When Pt2Lu2O7 in Fd-3m (ε_biax = -1.2% in the (111) plane) is calculated with PBEsol, the average volume per atom is 11.4 Å^3/atom. When Na2LiSbSe4 in I-4 is calculated with PBEsol, the average volume per atom is 26.6 Å^3/atom. When In3Rh4Sc in Pmmm (uniaxial strain ∥ [010]: -1.5%) is calculated with PBEsol, the average volume per atom is 16.1 Å^3/atom. We ran LDA on Ta2MoS4Se2 in P-6m2 (-3% biaxial strain in the (0001) plane) and found that its average volume per atom is 18.1 Å^3/atom. When C6H18AlCl3N2 in Pnma (uniaxial strain ∥ [100]: +2%) is calculated with HSE06+D3, the average volume per atom is 10.0 Å^3/atom. Measurements on unstrained C6H18AlCl3N2 (Pnma) find a volume of 10.38 Å³/atom (203 K, diffraction). We ran PET-OMat-S (machine-learned potential) on In3S4 in Fd-3m and found that its average volume per atom is 24.9 Å^3/atom. Experimentally, it has a volume of 22.02 Å³/atom (diffraction). When Ga3Np in Pm-3m is calculated with r2SCAN, the average volume per atom is 19.0 Å^3/atom. When Al2AgCuS3Te in Cm is calculated with PET-OMat-S (machine-learned potential), the average volume per atom is 22.0 Å^3/atom. When marcasite-type ruthenium dinitride is calculated with MACE-MPA-0 (machine-learned potential), the average volume per atom is 9.4 Å^3/atom. We ran MACE-MPA-0 (machine-learned potential) on V2CO in P63/mmc and found that its average volume per atom is 10.9 Å^3/atom. When Mo4Ru3Nb2 in P-3m1 is calculated with MACE-MPA-0 (machine-learned potential), the average volume per atom is 15.8 Å^3/atom. When VNbNa2S4 in P-6m2 is calculated with SevenNet-0 (machine-learned potential), the average volume per atom is 17.6 Å^3/atom. We ran HSE06 on Zn3AuPdNi in I4/mmm (ε_biax = +0.75% in the (110) plane) and found that its average volume per atom is 14.1 Å^3/atom. We ran r2SCAN on K2LiScBr6 in I4/m (+1.5% biaxial strain in the (001) plane) and found that its average volume per atom is 30.1 Å^3/atom. When nickel nitride in P6322 (ε_biax = +2% in the (10-10) plane) is calculated with r2SCAN, the average volume per atom is 9.8 Å^3/atom. When La3Au2 in P4/mbm is calculated with PET-OMAD-S (machine-learned potential), the average volume per atom is 28.3 Å^3/atom. We ran rev-vdW-DF2 on VHfS4 in C2/m and found that its average volume per atom is 19.5 Å^3/atom. We ran SOGGA11 on MoZr2Mg in P4/mmm (uniaxial strain ∥ [001]: +2.25%) (remark: doubtful: it relaxed to a cell whose proportions differ from the given one's by over 8%) and found that its average volume per atom is 21.8 Å^3/atom. We ran PBEsol on CuPdTi4 in P4/mmm and found that its average volume per atom is 15.2 Å^3/atom. We ran EAM (force field) on NiAu2 in Cmmm (remark: doubtful: it relaxed to a cell whose proportions differ from the given one's by over 8%) and found that its average volume per atom is 15.1 Å^3/atom. When ordered Hf0.5Zr0.5C in P63/mmc is calculated with SOGGA, the average volume per atom is 12.4 Å^3/atom. When InAgTeS in I212121 (uniaxial strain ∥ [100]: -2%) is calculated with PET-MAD-S 1.6+D3(BJ) (machine-learned potential), the average volume per atom is 28.1 Å^3/atom. When Ni6Pt2LaCaB2 in P6/mmm (ε_biax = -2% in the (0001) plane) is calculated with WC, the average volume per atom is 13.0 Å^3/atom. We ran rSCAN on Pt3Mo in Pm-3m and found that its average volume per atom is 15.4 Å^3/atom. When Co8TiY3 in R3m (pressure: 2.5 GPa) is calculated with PBEsol, the average volume per atom is 13.4 Å^3/atom. When cinnabar cadmium telluride is calculated with PET-MAD-S 1.6+D3(BJ) (machine-learned potential), the average volume per atom is 30.7 Å^3/atom. Experimentally, CdTe (F-43m) has a volume of 34.01 Å³/atom (diffraction). When hematite (ferric oxide) is calculated with rigid-ion Morse (force field), the average volume per atom is 9.5 Å^3/atom. Experiment gives it a volume of 10.06 Å³/atom (diffraction). We ran r2SCAN+D3(BJ) on C10H5F5Fe in P21/m (pressure: 2 GPa) and found that its average volume per atom is 9.4 Å^3/atom. Experiment gives C10H5F5Fe (P21/m) at ambient pressure a volume of 10.81 Å³/atom (100 K, diffraction). We ran PBEsol on CrLiCs2H6 in P-3m1 and found that its average volume per atom is 16.3 Å^3/atom. When kyanite (Al2SiO5) in P-1 (-2.4% uniaxial strain along [100]) is calculated with r2SCAN, the average volume per atom is 9.0 Å^3/atom. Experiment gives unstrained Al2SiO5 (P-1) a volume of 9.19 Å³/atom (diffraction). We ran MACE-MPA-0+D3(BJ) (machine-learned potential) on BaZrTi2O7 in C2 and found that its average volume per atom is 15.7 Å^3/atom. We ran r2SCAN on Ba2Na2Te2Se in C2/m and found that its average volume per atom is 37.9 Å^3/atom.